Calculated properties

[GGA-PBE] niobium(V) oxide (P2/m), -3% [010] uniaxial strain, lateral dimensions fixed: reciprocal of the direction-averaged inverse hole effective mass = 1.787 m₀, total energy per atom referenced to zero strain = 18.50 meV atom⁻¹, uniaxial normal stress (compression negative) = -13.52 GPa
[GLLB-SC] Zn2HfSiO6 (R3), external pressure of 4 GPa (remark: doubtful): reciprocal of the direction-averaged inverse hole effective mass = 3.371 m₀
[SevenNet-0 (machine-learned potential)] ordered CsO3I0.5Br0.5 (Cm) (remark: without LO-TO splitting): highest-frequency Γ mode without LO–TO splitting = 772 cm⁻¹
[GGA-PBE] La3Y3TaNbS14 (P1) (remark: doubtful): effective mass of electrons = 1.36 m₀
[HSE06@PBE] ordered In0.5Ga0.5AlO3 (Cm), +0.5% strain applied along the [001] axis: calculated bandgap = 4.50 eV
[r2SCAN+rVV10] TaVO5 (P21/m), at 4.5 GPa: reciprocal of the direction-averaged inverse hole effective mass = 2.412 m₀
[GGA-PBEsol] ordered W0.5Mo0.5P1.5As0.5 (Cm): enthalpy of formation = -0.47 eV/atom
[GGA-PBEsol] ordered Ba0.5Sr0.5RuO3 (P4/mmm), biaxially strained by -1.5% in the (100) plane, cell otherwise fixed: ⟨dNN⟩ = 2.106 Å, minimum first-shell distance around Sr = 2.692 Å, distance from strontium to the furthest atom in its first coordination sphere = 2.775 Å
[PET-OMat-S (machine-learned potential)] ordered Ge1.5Si1.5N4 (P-6), biaxial ε∥ = -1.6%, (0001) plane: mean atomic volume = 11.3 Å³/atom
[PET-MAD-S 1.6 (machine-learned potential)] YPt2SnP (P4/nmm): frequency of the lowest Γ-point optical mode (negative values denote imaginary frequencies) = -37.67 cm⁻¹
[LAK] ordered In0.5Ga0.25Al0.25N (P3m1): mean atomic volume = 13.6 Å³/atom
[GGA-PBE] calcium hydride bromide (P63/mmc): mean atomic volume = 19.5 Å³/atom; vs measured: CaHBr (P4/nmm): volume 19.62 Å³/atom (diffraction)
[DFT-LDA] PbNbO3 (Pm-3m), in the BaNbO3 lattice: B0 = 190 GPa
[GGA-PBEsol] HfZr2N3 (P-3m1), -2.4% strain applied along the [11-20] axis: DOS near EF (about ±0.4 eV) = 0.315 states/eV per atom, total energy per atom referenced to zero strain = 7.092 meV atom⁻¹, uniaxial normal stress (compression negative) = -8.500 GPa
[PW91] tetragonal BTO (P4mm): calculated bandgap = 1.76 eV; vs measured: band gap 3.3 eV (perovskite, approximate)
[GGA-PBEsol] tetragonal potassium niobium oxide, -0.75% strain applied along the [110] axis: mean atomic volume = 12.8 Å³/atom; vs measured: unstrained KNbO3 (P4mm): volume 12.98 Å³/atom (diffraction)